Pb2CGe (space group P-4m2) by PBE+D3 => DOS near EF (about ±0.2 eV) 0.336 states/eV per atom
intermetallic Ti3MoAl8 (space group Imm2), (001)-plane biaxial strain: +3% by DFT (PBE) => computed VBM–CBM gap 0.00 eV
CrF3 (space group R-3c) by DFT (r2SCAN) => hole effective mass mh* harmonically averaged over directions 3.664 m0, largest local magnetic moment (spin contribution) 2.867 μB; vs experiment: ordered moment = 3 μB (for Cr, 4.2 K)
Ge3Si (space group R3m) by hybrid DFT (HSE06) => computed lowest direct bandgap 0.871 eV
intermetallic Li2AgIn (space group F-43m) by vdW-DF-cx => cell volume per atom 17.4 Å³ per atom; vs experiment: volume = 17.74 Å³/atom (diffraction)
CaPbSb4O12 (space group P-31m), +1% strain applied along the [1-100] axis by DFT (PBEsol) => cell length a 5.318 Å, unit-cell edge length c 10.36 Å, mass density 6.108 g cm⁻³, average distance from each atom to its closest neighbor 2.050 Å, min. Ca–1NN distance 2.394 Å, maximum first-shell bond length around calcium 2.403 Å
hafnium tin sulfide HfSnS4, freestanding sheet by DFT-LDA (remark: doubtful: the gap is so narrow that the bands may be crossed or inverted) => computed VBM–CBM gap 0.14 eV
lithium bismuth oxide LiBiO3 (space group R-3c) by SevenNet-0+D3(BJ) (machine-learned potential) => K0 102 GPa